As measured, CuSe2O5 (C2/c) has a volume of 13.97 Å³/atom (292 K, diffraction). SevenNet-0+D3(BJ) (machine-learned potential) gives CuSe₂O₅ in C2/c (remark: not the ground state) a volume of 13 Å³ per atom.